At the DFT-PBEsol level, CsMgBeBr5 [P1, no. 1] shows a bulk modulus B_0 of 8 GPa.
At the PET-OMAD-S (machine-learned potential) level, Zr2CoNi [P21/m, no. 11] (external pressure of 4 GPa) (remark: without LO-TO splitting) shows a highest optical phonon frequency at Γ of 233 cm^-1.
At the DFT-HSE06 level, pyrite-type SiO2 [Pa-3, no. 205] (external pressure of 1.5 GPa) shows a V/N of 7 A^3/atom. In the lab, SiO2 (P3221) at ambient pressure shows a volume of 13.03 Å³/atom (diffraction).
According to LMBJ, LiLaSe2 [P-3m1, no. 164] has a calculated E_g of 2.6 eV.
According to DFT-PBEsol, CsKNaAs [P-3m1, no. 164] has a V/N of 35 A^3/atom.
According to PBEsol+DMFT, VZrCN [R-3m, no. 166] has a maximum dynamically screened moment of a d shell in the paramagnetic state of 0.268 μ_B, a largest instantaneous d-electron local moment of 1.774 μ_B and a mass enhancement factor of 1.309.
At the PET-OMAD-S (machine-learned potential) level, CsRbTe2 [Pmc21, no. 26] shows a formation enthalpy of -0.8 eV atom⁻¹.
According to GLLB-SC, SnB2TiS6 [R-3, no. 148] (+0.5% biaxial strain parallel to (0001)) has a calculated lowest direct band-gap energy E_dir of 1.052 eV.